Calculated properties

## KHgF3 (Pm-3m, No. 221)
DFT-PBEsol results
cell volume per atom: 18.4 Å³ per atom
experimental value: KHgF3 (Cmmm): volume 17.15 Å³/atom (diffraction)

## B1 InN
BEEF-vdW results
cell volume per atom: 13.2 Å³ per atom
experimental value: InN (P63mc): volume 15.39 Å³/atom (diffraction)

## CdGa2GeAs4 (I-42m, No. 121)
DFT-PBEsol results
cell volume per atom: 24.0 Å³ per atom

## SnGeSeTe (Pmmm)
r2SCAN-L results
cell volume per atom: 27.5 Å³ per atom

## In4AlGa5As8Bi2 (C2, No. 5)
DFT (r2SCAN) results
cell volume per atom: 26.8 Å³ per atom

## Sc6Sn2As (P-62m)
DFT (r2SCAN) results
cell volume per atom: 22.3 Å³ per atom

## Al3CoNi (P3m1, No. 156)
MS0 results
cell volume per atom: 13.4 Å³ per atom

## Ta5W4Mo (P4/mmm, No. 123), +3% uniaxial strain parallel to [110]
DFT (r2SCAN) results
cell volume per atom: 16.9 Å³ per atom

## C12H9NOS2 (P2_1/c, No. 14), at 2 gigapascals
rVV10 results
remark: doubtful: the cell isn't fully relaxed
cell volume per atom: 9.6 Å³ per atom
experimental value: C12H9NOS2 (P21/c) at ambient pressure: volume 11.04 Å³/atom (100 K, diffraction)

## Nb2GaC (R-3m, No. 166)
DFT (r2SCAN) results
cell volume per atom: 14.6 Å³ per atom

## orthorhombic IrSi, +1.5% (001) biaxial strain
DFT-PBEsol results
cell volume per atom: 14.3 Å³ per atom
experimental value: unstrained IrSi (Pnma): volume 13.99 Å³/atom (diffraction)

## Ti6Co5Ir (Immm, No. 71)
DFT-PBEsol results
cell volume per atom: 13.1 Å³ per atom